Calculated properties

[vdW-DF-cx] IrSnSe4 (space group C2/m): lowest zone-centre optic mode frequency (negative when imaginary) = 66.73 1/cm
[PBEsol] strontium magnesium tungstate (Sr2MgWO6) (space group P-1): E_f = -2.84 eV per atom
[optB88-vdW] SrAgGe3 (space group Fmm2): volume = 23.5 Å³ per atom
[HSE06] Mo4SnPN2 (space group P-6m2), fixed Ti4SnPN2 cell: electronic density of states near the Fermi level (within about 0.2 eV) = 0.436 states/eV per atom
[LDA] In2SbAs (space group P4/mmm): volume = 24.5 Å³ per atom
[PBEsol] AgCuSc2S4 (space group I-42m): E_f = -1.15 eV per atom
[r2SCAN] InY2AlN4 (space group I-4) (remark: without LO-TO splitting): maximum zone-center phonon frequency (no LO-TO splitting) = 630 1/cm
[DD-PBE0] GaAlB2N4 (space group Amm2), +1.6% isotropic strain within the (001) plane: calculated smallest valence-to-conduction band gap at the same k-point = 4.636 eV
[r2SCAN] ZnAlB4 (space group P6/mmm): volume = 8.7 Å³ per atom
[rMS-RPBEl] InAl3N3As (space group Pm), under 16 GPa pressure: volume = 13.0 Å³ per atom
[PBEsol] Sn7Ge9 (space group P3m1) (remark: without LO-TO splitting): maximum zone-center phonon frequency (no LO-TO splitting) = 251 1/cm
[r2SCAN] Li2MgHgSb2 (space group P-4m2): density ρ = 5.426 g/cm³, nearest-neighbor distance averaged over all atoms = 2.876 angstrom, lattice parameter a = 4.716 angstrom, lattice constant c = 6.636 angstrom, avg. NN distance at the Sb site (8 neighbors) = 2.883 angstrom
[LDA] CV2 (space group P-3m1), -1.2% uniaxial strain parallel to [11-20]: volume = 10.3 Å³ per atom [lab value: unstrained CV2 (Pbcn): volume = 10.99 Å³/atom (diffraction)]
[r2SCAN] Cs4Cd2Se3S (space group Cm): E_f = -1.22 eV per atom
[r2SCAN] InGa6As5Sb2 (space group Imm2), -2% isotropic strain within the (001) plane (remark: without LO-TO splitting): maximum zone-center phonon frequency (no LO-TO splitting) = 275 1/cm
[HSE06] TiIrGe (space group P-6m2): electronic density of states near the Fermi level (within about 0.2 eV) = 0.493 states/eV per atom, mean carrier speed at the Fermi energy = 5.687 10⁵ m/s
[LDA] wurtzite boron phosphide, +0.8% uniaxial strain parallel to [0001]: energy relative to the unstrained structure = 0.875 meV/atom, σ_uniaxial (tensile > 0) = 3.752 GPa
[MACE-MPA-0 (machine-learned potential)] Sc2Al3Ge (space group R-3m): elastic stiffness coefficient c44 = 62.61 GPa, Poisson's ratio from the Hill-averaged bulk and shear moduli = 0.244, polycrystalline longitudinal sound velocity = 6.821 km/s, transverse wave speed c_T in a polycrystalline solid = 3.967 km/s, elastic-constant Debye temperature T_D = 499.5 K
[LDA] SbP3S2Se4 (space group Cm): E_f = -0.11 eV per atom
[PET-OMat-S (machine-learned potential)] La5ScIn2N2 (space group I4/mmm): E_f = -0.91 eV per atom
[evGW0@r2SCAN] hydrogen bromide phase III, under 1.5 GPa pressure: calculated smallest valence-to-conduction band gap at the same k-point = 7.953 eV
[r2SCAN+rVV10] CsNaPbF6 (space group P312): CBM effective mass = 1.18 m_e
[HSE06] Hf3ZrCN3 (space group Pm-3m): Poisson's ratio from the Hill-averaged bulk and shear moduli = 0.208, polycrystalline longitudinal sound velocity = 6.740 km/s, transverse wave speed c_T in a polycrystalline solid = 4.091 km/s, elastic-constant Debye temperature T_D = 590.1 K
[PBEsol] In4NPAs2 (space group I-4): bulk modulus B = 72 GPa
[PBEsol] CaPd3Au2 (space group P6/mmm): bulk modulus B = 131 GPa
[r2SCAN] Fe3Zn (space group P-6m2): lowest zone-centre optic mode frequency (negative when imaginary) = 104.5 1/cm
[rev-vdW-DF2] Al4TeSeS2 (space group R3m), under 4 GPa pressure: lowest zone-centre optic mode frequency (negative when imaginary) = 35.13 1/cm
[PBEsol] Rb2Li2CaZnSe4 (space group C222), +1.12% shear strain between [010] and [001] (remark: without LO-TO splitting): maximum zone-center phonon frequency (no LO-TO splitting) = 400 1/cm
[r2SCAN+SOC] WAlO4 (space group C2/m), +0.5% isotropic strain within the (010) plane: calculated VBM–CBM gap = 1.37 eV
[r2SCAN+rVV10] Sr3Ga2O6 (space group I4/mmm): directional harmonic mean hole mass ⟨1/m_h*⟩⁻¹ = 1.115 m_e
[r2SCAN] Ti4PdPt3Ge4 (space group P-43m): directional harmonic mean hole mass ⟨1/m_h*⟩⁻¹ = 0.653 m_e, highest Γ-point phonon frequency of the simulation cell = 290.8 1/cm, ΔE_mix vs. F-43m TiPtGe and F-43m TiPdGe = 0.998 meV/atom
[revTPSS] BaFe2C2 (space group I4/mmm), -1.5% biaxial strain in the (001) plane: electronic density of states near the Fermi level (within about 0.2 eV) = 0.806 states/eV per atom